Calculated properties

## rhombohedral S, +0.75% (0001) biaxial strain
rev-vdW-DF2 results
atomic volume: 22.7 Å3/atom
experimental value: unstrained S (R-3): volume 24.10 Å³/atom (diffraction)

## tetragonal ScFeGe [I4/mmm, tetragonal], NSP calculation
r2SCAN results
atomic volume: 16.1 Å3/atom